| Formula | Space group | System | Method | Result | measured |
|---|---|---|---|---|---|
| K2CrS2 | Ibam | - | r²SCAN+rVV10 | volume 26.1 A^3/atom | - |
| palmierite-type Ba₃Nb₂O₈ | R3̄m | - | r²SCANh | volume 17.4 A^3/atom | volume = 17.29 Å³/atom (diffraction) |
| double perovskite Ba₂ScNbO₆ | - | - | PBE | computed band gap 2.74 eV | - |
| HfIr₃B₄ | P6₃/m | - | PBE | magnetization M 0.00 μB/atom | - |
| CePt₄B | P6/mmm | - | PBE | volume 16.7 A^3/atom | - |
| ZnMnS2 | I-42d | - | PBE | formation energy from the elements -0.71 eV/atom | - |
| Li₉Fe₅F₂₀ | C2 | - | r²SCAN+U | density ρ 3.20 g cm⁻³; decomposition energy (negative if stable) 51 meV per atom | - |
| Mn₂SnSb | P6₃/mmc | - | r2SCAN | maximum on-site magnetic moment 3.88 Bohr magnetons; volume magnetization μ0M 0.00 T; abs((N_↑ − N_↓)/(N_↑ + N_↓)) at EF 0.0 %; energy by which FM order is favored over the best competing order -6.4 meV per magnetic atom | - |
| HfAg | P4/nmm | no spin | r2SCAN | shear modulus μ 45 GPa; Young's modulus E 120 GPa | - |
| BaSrMn2As4 | Pmn21 | - | r2SCAN | density ρ 5.36 g cm⁻³; decomposition energy (negative if stable) 15 meV per atom; atomization energy per atom 3.67 eV/atom; DOS(EF) 0.05 per eV per atom | - |
| uranium dioxide (UO₂) | Immm | - | r2SCAN | maximum on-site magnetic moment 1.71 Bohr magnetons; volume magnetization μ0M 0.57 T | UO2 (fluorite, Fm-3m): ordered moment = 1.74 μB (for U, 5 K) |
| CsTaN₂ | I4̄2d | - | PBE | density ρ 6.50 g cm⁻³; decomposition energy (negative if stable) -207 meV per atom; atomization energy per atom 5.77 eV/atom | - |
| YCuTeS | P2₁/c | - | HSE06 | computed band gap 1.14 eV | - |
| AcMoBO₆ | P2₁ | start: r²SCAN | GW (G0W0@r²SCAN) | computed band gap 6.21 eV | - |
| Li3FeN2 | P21/m | - | r2SCAN | maximum on-site magnetic moment 3.04 Bohr magnetons; volume magnetization μ0M 0.00 T; energy by which FM order is favored over the best competing order -495 meV per magnetic atom | - |
| Rb₂PtBr₂Cl₃ | I4/mmm | - | r²SCAN+rVV10 | formation energy from the elements -1.42 eV/atom | - |